[DFT-r2SCAN] CeNi3B2 (P6/mmm): formation energy = -0.4 eV per atom
[DD-RSH-CAM] C16H10ZnN4O2 (P-1), at 3 GPa: calculated smallest valence-to-conduction band gap at the same k-point = 4.303 eV
[DFT-PBEsol] rhombohedral HgMgSeTe (R3m) (remark: without LO-TO splitting): highest Γ-point phonon frequency = 283 cm⁻¹
[DFT-r2SCAN] tetragonal Ta2Sn (I4/mmm): Debye temperature derived from elastic moduli = 316.9 K
[MS-PBEl] orthorhombic Au6CdSb (Pmm2): volume = 18 Å3/atom
[MACE-MPA-0 (machine-learned potential)] Cd3Mg3SSe5 (Cm): G_VRH = 15.63 GPa, isotropic Young's modulus in the Voigt–Reuss–Hill (VRH) scheme = 41.90 GPa, νH = 0.340, longitudinal wave speed cL in a polycrystal = 3.955 km s⁻¹, S-wave velocity of the polycrystalline material = 1.945 km s⁻¹, Debye temperature derived from elastic moduli = 214.1 K
[DFT-PBEsol] orthorhombic CSi4 (Imm2): bulk modulus = 110 GPa
[DFT-PBEsol] scheelite-type BaMoO4 (I4_1/a), under uniaxial strain of -1.5% in the [100] direction: volume = 16 Å3/atom; vs experiment: unstrained BaMoO4 (I41/a): volume = 16.67 Å³/atom (298 K, diffraction)